Simulation summary

CaCu2GeTe4 in #121, -2.4% biaxial strain in the (100) plane by DFT-LDA → atomic volume 28.7 Å³ per atom
CS14 in #166 by BEEF-vdW → atomic volume 30.8 Å³ per atom [observed: volume = 25.30 Å³/atom (diffraction)]
ditantalum silicide in #194 by GGA-PBEsol → atomic volume 15.9 Å³ per atom
PbNaCsF6 in #149 by GGA-PBEsol → atomic volume 21.4 Å³ per atom